Computed values

As measured, NaNbO3 (Pbcm) has a volume of 11.92 Å³/atom (diffraction). We ran r²SCAN on sodium niobate (P63/mmc, no. 194) and found that its V/N is 14 Å^3/atom.

When ZnTaN2 (P63mc, no. 186) is calculated with r²SCAN, the V/N is 11 Å^3/atom.

When Li2Ru2Si2B (I4/mmm, no. 139) is calculated with r²SCAN, the V/N is 15 Å^3/atom.

We ran r²SCAN on Ba3ZrO5 (P4/nmm, no. 129) and found that its V/N is 18 Å^3/atom.

We ran r²SCAN on W2MoN5 (P3, no. 143) and found that its V/N is 13 Å^3/atom.

We ran r²SCAN on Zr3NbNi2 (Fd-3m) and found that its V/N is 18 Å^3/atom.

We ran r²SCAN on MnAu6Zn (C2/m, no. 12) and found that its V/N is 17 Å^3/atom.

When Sr2ZnGeS5 (Pbca) is calculated with r²SCAN, the V/N is 24 Å^3/atom.

When Ti3Mn3GeSi2 (P-62m) is calculated with r²SCAN, the V/N is 15 Å^3/atom.

We ran r²SCAN on Re4Tc5Ge (Amm2, no. 38) and found that its V/N is 14 Å^3/atom.

We ran r²SCAN on Pt2TiGe (Pmm2, no. 25) and found that its V/N is 17 Å^3/atom.

We ran r²SCAN+rVV10 on InAlNbSe5 (P-1) and found that its V/N is 25 Å^3/atom.